Compound  Symmetry  Method  Result  experimental value
cubic potassium hexachlorotellurate(IV)  Fm3̄m, #225  r²SCAN+rVV10  K0 19 GPa  -
PbSb2O6-type strontium metaantimonate  -  HISS  band gap calculated with HISS 5.81 eV; theoretical difference between the lowest direct and fundamental band gaps (E_dir − Eg) in HISS 0.18 eV  band gap = 5.0 eV (powder, optical)